Simulation summary

vdW-DF3-opt1 run on tetragonal InVO₄ (space group I4₁/a, tetragonal) (remark: without LO-TO splitting) finished: highest zone-center phonon = 812 cm⁻¹; vs expt.: InVO4 (Cmcm): highest zone-centre phonon 918 cm⁻¹ (Raman)